## Ba4SeSTe2 (#25)
hybrid DFT (HSE06) results
enthalpy of formation: -2.1 eV atom⁻¹

## MnCo2Ge (#225)
DFT (PBEsol) results
enthalpy of formation: -0.3 eV atom⁻¹
experimental value: formation enthalpy = -0.328 eV per atom (give or take 0.031, at 298 K, by direct synthesis calorimetry)

## Zr2TaAu (P4/mmm)
DFT (PBEsol) results
enthalpy of formation: -0.3 eV atom⁻¹

## VZnCd2 (P4/mmm)
RPA@r²SCAN results
remark: doubtful: it includes the strain energy of another functional's geometry
enthalpy of formation: 0.1 eV atom⁻¹

## LiTlBr4 (#12)
PET-OMat-S+D3(BJ) (machine-learned potential) results
enthalpy of formation: -1.1 eV atom⁻¹

## BaAg2ZnGe (#44)
DFT (PBEsol) results
enthalpy of formation: -0.2 eV atom⁻¹

## BaSrEuBi2 (#10), superlattice, 1/1 stacking
PET-OMat-S (machine-learned potential) results
enthalpy of formation: -0.8 eV atom⁻¹

## NbMoB4 (P6/mmm), 1 + 1 superlattice
rVV10 results
remark: doubtful: it includes the strain energy of another functional's geometry
enthalpy of formation: -0.4 eV atom⁻¹

## MnSeS (P-3m1), 2 + 2 superlattice
mBEEF results
remark: doubtful: it includes the strain energy of another functional's geometry
enthalpy of formation: -0.6 eV atom⁻¹

## InAl2NP2 (#156)
revTPSS results
enthalpy of formation: -0.4 eV atom⁻¹

## MgCdTeSe (#123), superlattice, 3/3 stacking
hybrid DFT (HSE06) results
remark: doubtful: it includes the strain energy of another functional's geometry
enthalpy of formation: -0.8 eV atom⁻¹

## Ti4CrWAl4 (#83)
DFT (PBEsol) results
enthalpy of formation: -0.1 eV atom⁻¹